1. FeRh4SnGe2 in Pbam, No. 55: DFT-PBE atomic volume 15.2 A^3/atom
2. MoNbSe4 in Cmmm, No. 65: DFT-PBE atomic volume 22.6 A^3/atom
3. antiperovskite Ca3PbO in Pm-3m, No. 221, at 2 GPa: DFT-PBEsol atomic volume 21.5 A^3/atom; vs expt.: Ca3PbO (Pm-3m) at ambient pressure: volume = 22.77 Å³/atom (diffraction)
4. CdZnSe2 in P3m1, No. 156: WC atomic volume 25.6 A^3/atom
5. ScAl3O6 in Cm, No. 8: DFT-r2SCAN atomic volume 9.6 A^3/atom
6. Ti2NbCo8Cu in Pmm2, No. 25, -1% biaxial strain in the (001) plane: DFT-PBEsol atomic volume 11.5 A^3/atom
7. YAu4Al8 in I4/mmm, No. 139: DFT-PBE atomic volume 17.8 A^3/atom
8. Cd6S3SeTe2 in P3m1, No. 156, +2% biaxial strain in the (11-20) plane: Stillinger-Weber (force field) atomic volume 28.8 A^3/atom
9. PbLaScO4 in I4mm, No. 107, +1.5% uniaxial strain along [001]: DFT-PBEsol atomic volume 14.6 A^3/atom
10. delta1-molybdenum mononitride, +3% biaxial strain in the (0001) plane: DFT (LDA) atomic volume 10.1 A^3/atom; vs expt.: unstrained MoN (P63mc): volume = 10.01 Å³/atom (diffraction)
11. chalcopyrite zinc tin diphosphide: PET-MAD-S 1.6 (machine-learned potential) atomic volume 22.7 A^3/atom
12. Ti in Im-3m: DFT-PBEsol atomic volume 16.5 A^3/atom; vs expt.: volume = 17.68 Å³/atom (298 K, diffraction)
13. TiSnO in P3m1, No. 156: DFT-PBE atomic volume 20.5 A^3/atom
14. WMoSi4 in Cmme, No. 67: DFT-r2SCAN atomic volume 13.4 A^3/atom
15. TiW in Cmmm, No. 65, -1.5% uniaxial strain along [010]: DFT-PBE atomic volume 16.1 A^3/atom
16. Ni2GeSi in P21/m, No. 11: DFT-PBEsol atomic volume 12.5 A^3/atom
17. Cu5Ge2 in R-3m, No. 166, -1.2% biaxial strain in the (0001) plane: DFT-PBE atomic volume 13.9 A^3/atom
18. beta-Ge3N4 in P63/m: DFT-PBEsol atomic volume 12.6 A^3/atom
19. titanium orthosilicate in P2, No. 3, -0.5% biaxial strain in the (001) plane: DFT-PBEsol atomic volume 15.8 A^3/atom
20. alpha-gallium orthophosphate in P3121, No. 152: SevenNet-0 (machine-learned potential) atomic volume 13.7 A^3/atom; vs expt.: volume = 12.74 Å³/atom (293 K, diffraction)
21. MnCrP8 in C2, No. 5: AM05 atomic volume 14.6 A^3/atom
22. rock-salt tin monotelluride in Fm-3m, No. 225: DFT-PBEsol atomic volume 31.1 A^3/atom; vs expt.: volume = 31.11 Å³/atom (diffraction)
23. Ti2W5 in Fmmm, +0.75% uniaxial strain along [001]: DFT-PBEsol atomic volume 15.7 A^3/atom
24. SnSiO4 in P2, No. 3, +0.75% uniaxial strain along [010]: DFT-PBE atomic volume 15.5 A^3/atom
25. Li2MnN2 in P-3m1, +1.5% uniaxial strain along [1-100]: DFT-r2SCAN atomic volume 8.3 A^3/atom
26. TaW2MoN4 in Amm2, No. 38: DFT-r2SCAN atomic volume 10.4 A^3/atom
27. 21R-carborundum, +1% biaxial strain in the (11-20) plane: PBE+D3 atomic volume 10.7 A^3/atom; vs expt.: unstrained SiC (P3m1): volume = 10.34 Å³/atom (diffraction)
28. Hf3SnO8 in P-4m2, No. 115: PET-MAD-S 1.6+D3(BJ) (machine-learned potential) atomic volume 11.1 A^3/atom
29. HfTi2WO8 in Imm2, No. 44: DFT-PBEsol atomic volume 11.1 A^3/atom
30. CuAu-ordered AlGaAs2 in P-4m2, -3% biaxial strain in the (110) plane: SevenNet-0+D3(BJ) (machine-learned potential) atomic volume 22.2 A^3/atom
31. ZrNi in P4/nmm, No. 129, at 7.5 GPa: PET-OMAD-S (machine-learned potential) atomic volume 15.1 A^3/atom; vs expt.: ZrNi (Cmcm) at ambient pressure: volume = 16.65 Å³/atom (diffraction)
32. Sb3N5 in Cmcm, No. 63: SevenNet-l3i5 (machine-learned potential) atomic volume 14.1 A^3/atom